## triclinic lithium copper tungsten oxide (Li2CuW2O8) in P-1, no. 2
PET-OMat-S (machine-learned potential) results
atomic volume: 11.4 Å3/atom
measured: volume 10.64 Å³/atom (diffraction)

## trigonal indium gallium aluminum oxide (InGaAl2O6) in P-3m1, no. 164, (10-10) slab, t_film = 11.0 Å
PBE+D3(BJ) results
remark: doubtful: it includes the strain energy of another functional's geometry
surface formation energy: 1.31 J/m2